DFT results

Calculations on SrPdF6 (space group No. 225) with HLE17 yield a computed band gap of 2.5 eV.
With rMS-RPBEl, we obtain for NbW4MoC6 (space group P-6m2) a computed band gap of 0.0 eV.
Calculations on RbTlTe (space group No. 160) with MGGAC yield a computed band gap of 1.9 eV.
With r²SCAN, we obtain for Ga2AlN3 (space group No. 119) (-1.6% uniaxial strain along [110]) a computed band gap of 2.9 eV. In experiments on Ga2AlN3 (alloy, P63mc), the band gap is 4.09 eV (film, photoluminescence peak).
Calculations on Pt10SiGe (space group No. 2) with HSE12 yield a computed band gap of 0.0 eV.
Calculations on NbSi5C4Ge2 (space group P3m1) with HSE06 yield a computed band gap of 0.0 eV.
With r2SCANh, we obtain for Sr2CaBN3 (space group No. 123) a computed band gap of 1.8 eV.
Calculations on ZrHf3Al2C2 (space group P3m1) with r²SCAN yield a computed band gap of 0.0 eV.
With LDA, we obtain for RuPtGa2 (space group No. 123) a computed band gap of 0.0 eV.
With HSE06, we obtain for Ti4V2CN (space group No. 164) a computed band gap of 0.0 eV.
Calculations on SrMg2InAl (space group No. 107) with HSE06 yield a computed band gap of 0.0 eV.
Calculations on W2Mo2S7Se (space group No. 156) with SCAN0 yield a computed band gap of 2.0 eV.
Calculations on Zn2SSe (space group R3m) (+2% biaxial strain in the (0001) plane) with DD-RSH-CAM yield a computed band gap of 3.0 eV.
Calculations on Pb2Zn4S5Se (space group R3m) with HSE06 yield a computed band gap of 1.3 eV.
Calculations on AlBAs2 (space group R3m) with PBEsol0 yield a computed band gap of 1.6 eV.
Calculations on Li4CdN2 (space group R-3m) with rMS-RPBEl yield a computed band gap of 0.8 eV.
With HSE06, we obtain for CoPt2NiSi2 (space group No. 160) (+0.75% biaxial strain in the (0001) plane) a computed band gap of 0.0 eV.
Calculations on AlB4N5 (space group No. 44) with r2SCAN+D4 yield a computed band gap of 3.9 eV.
With GW (G0W0 from r2SCAN), we obtain for sodium peroxide (space group No. 12) a computed band gap of 5.4 eV.
Calculations on strontium iodide (space group No. 189) with r2SCANh yield a computed band gap of 4.2 eV.
With HISS, we obtain for CaRu2BGe2 (space group No. 123) a computed band gap of 0.0 eV.
With SCAN+rVV10, we obtain for γ-gallium selenide (space group No. 160) (+3% shear strain between [11-20] and [1-100]) a computed band gap of 1.2 eV. Experimentally, unstrained GaSe (R3m) has a band gap of 2.1 eV (Photoluminescence).
Calculations on Sc3Se2S2 (space group No. 12) (+3% biaxial strain in the (001) plane, other dimensions held) with MS-PBEl yield a computed band gap of 0.0 eV.
With SOGGA11, we obtain for Ge2Si3 (space group R3m) (remark: doubtful: the gap is so narrow that the bands may be crossed or inverted) a computed band gap of 0.1 eV.